DFT results

monoclinic TiSe3 (titanium triselenide) in P2_1/m by r2SCAN+rVV10 => mean atomic volume 21.8 Å3/atom
WGe2 in I4/mmm by r2SCAN+rVV10 => mean atomic volume 14.9 Å3/atom
ReRh2Ir in P4mm by r2SCAN meta-GGA => mean atomic volume 14.1 Å3/atom
trigonal HfZrO2 in P31m by r2SCAN meta-GGA => mean atomic volume 12.7 Å3/atom
tetragonal YBi2O4I in P4/mmm by HSE06+D3 => mean atomic volume 17.5 Å3/atom [experiment: volume = 18.14 Å³/atom (diffraction)]
rhombohedral Na3SiS3F in R3m by r2SCAN meta-GGA => mean atomic volume 20.0 Å3/atom
orthorhombic NaYCdF6 in Imm2 by r2SCAN meta-GGA => mean atomic volume 13.1 Å3/atom
K2CdP2O7 in P-421m by r2SCAN meta-GGA => mean atomic volume 15.9 Å3/atom [experiment: K2CdP2O7 (C2/c): volume = 13.78 Å³/atom (diffraction)]